Simulation summary

We ran EAM (force field) on CuAg5 (Pmmm) and found that its G_H is 33.52 GPa, its VRH-averaged elastic modulus E is 91.45 GPa, its Poisson's ratio (Voigt–Reuss–Hill average) is 0.364, its isotropic aggregate V_P is 3.924 km/s, its isotropic aggregate V_S is 1.815 km/s and its θ_D^el is 239.6 K.
We ran PET-OMat-S (machine-learned potential) on Li3TaSe4 (P-43m) and found that its atomic volume is 31 A^3/atom.
We ran BEEF-vdW on SnSb2Te4 (R-3m) (remark: without LO-TO splitting) and found that its highest-frequency Γ mode without LO–TO splitting is 156 cm⁻¹. Measurements on it find a highest zone-centre phonon of 160.9 cm⁻¹ (Raman scattering).
We ran HSE06 on InB3N4 (Cm) (+1% biaxial strain in the (001) plane) and found that its calculated minimum direct band gap is 2.029 eV.
We ran WC on Cd4Mo (Im-3m) (with the lattice vectors of MoIn4) (remark: without LO-TO splitting) and found that its highest-frequency Γ mode without LO–TO splitting is 241 cm⁻¹.
When Y2ZrN3 (I4/mmm) is calculated with BEEF-vdW, the atomic volume is 14 A^3/atom.
We ran PBEsol on NbTiHfN3 (I4mm) (1.5 GPa) and found that its minimum optical phonon frequency ω_min at the Γ point (imaginary modes negative) is 132.8 cm⁻¹.
When Ga4Pt3La (P4/mmm) is calculated with r²SCAN, the density of states N(E) averaged over approximately E_F ± 0.2 eV is 0.441 states/eV per atom.
When Al9HfTa2 (Fmmm) is calculated with PBEsol, the atomic volume is 16 A^3/atom.
We ran PET-OMat-S (machine-learned potential) on HgPdZr4 (P4/mmm) and found that its G_H is 37.57 GPa, its VRH-averaged elastic modulus E is 100.4 GPa, its stiffness matrix element C11 is 160.4 GPa, its stiffness matrix element C12 is 64.71 GPa, its stiffness matrix element C13 is 90.45 GPa and its stiffness matrix element C33 is 113.1 GPa.
When Au4SiP (R-3m) is calculated with PET-OMat-S (machine-learned potential), the formation enthalpy is 0.1 eV per atom.
When AlInGa2O4F4 (Amm2) is calculated with HSE06, the effective mass of electrons is 0.35 m_e.
When In5NP3As (Imm2) (-1% uniaxial strain along [100]) is calculated with r2SCAN+D3(BJ), the strain energy is 0.718 meV per atom and the applied uniaxial stress (σ > 0 for tension) is -0.983 GPa.
We ran SOGGA on Ta4C (I4_1/amd) and found that its density of states N(E) averaged over approximately E_F ± 0.2 eV is 0.503 states/eV per atom.
We ran r²SCAN on Si3C (R3m) (2.5 GPa) (remark: doubtful: the k-mesh, or the interpolation on it, may be too coarse) and found that its product of resistivity and electron mean free path in the ab plane is 21.12 10⁻¹⁶ Ω m² and its ρλ product along [001] is 33.18 10⁻¹⁶ Ω m².
When KRbLi2Te2 (P4mm) is calculated with HSE06, the calculated band gap is 3.1 eV.
We ran PET-OMAD-S (machine-learned potential) on Nb2WMo3 (Cmm2) and found that its incompressibility is 220 GPa.
When ZrIn2ZnN4 (I-4) is calculated with r2SCAN+D3(BJ), the calculated band gap is 1.7 eV.
We ran MEAM (force field) on Ni10FeMn (C2/m) and found that its G_H is 80.26 GPa, its VRH-averaged elastic modulus E is 209.8 GPa, its Poisson's ratio (Voigt–Reuss–Hill average) is 0.307, its isotropic aggregate V_P is 5.775 km/s, its isotropic aggregate V_S is 3.046 km/s and its θ_D^el is 453.7 K.
We ran rMS-RPBEl on Ti2ZrS3Se3 (P3m1) (with the lattice vectors of ZrSn2S3Se3) and found that its calculated band gap is 0.3 eV.
We ran PET-OMAD-S+D3(BJ) (machine-learned potential) on Mg2Cd3STe4 (R3m) and found that its formation enthalpy is -0.5 eV per atom.
We ran LDA on Mg6SSe2Te3 (Pm) ((100)-plane biaxial strain: -1.2%) and found that its calculated band gap is 1.9 eV.
When IrBa (R-3m) (6 GPa) is calculated with r²SCAN (remark: doubtful), the magnetic moment per atom is 0.0 μB per atom.
When HgCu2GeSe2Te2 (Fmm2) is calculated with PET-OMAD-S (machine-learned potential), the formation enthalpy is -0.1 eV per atom.
When 211 MAX phase AlHf2C is calculated with HSE06, the atomic volume is 17 A^3/atom.
We ran PBEsol+D3(BJ) on Bi2BaO6 (P-31m) (remark: doubtful) and found that its m_h* (harmonic average over directions) is 2.857 m_e.
We ran r²SCAN on titanium(IV) nitride (Pnma) and found that its mass density is 4.752 g/cc, its avg. NN distance r_NN is 1.977 angstrom, its lattice constant a is 9.332 angstrom, its length of lattice vector b is 2.999 angstrom, its unit-cell parameter c is 9.971 angstrom and its avg. 1NN shell distance (Ti site) is 2.109 angstrom.
When ordered CuS0.8Te0.2 (R3m) is calculated with MACE-MPA-0 (machine-learned potential) (remark: without LO-TO splitting), the highest-frequency Γ mode without LO–TO splitting is 325 cm⁻¹.
We ran PBEsol on Ti3Pt3Ge2Pb (I-4m2) (remark: doubtful) and found that its orientationally averaged electronic relative permittivity ε_r,∞ is 20.91 and its directionally averaged long-wavelength refractive index is 4.573.
We ran r²SCAN on HgN2 (C2/m) and found that its effective mass of electrons is 0.20 m_e.
We ran PET-OMAD-S (machine-learned potential) on In2HgCu2Se3S2 (Cm) and found that its minimum optical phonon frequency ω_min at the Γ point (imaginary modes negative) is 24.21 cm⁻¹.
When HgPb2ZnS4 (P-42m) is calculated with PET-OMat-S (machine-learned potential) (remark: without LO-TO splitting), the highest-frequency Γ mode without LO–TO splitting is 263 cm⁻¹.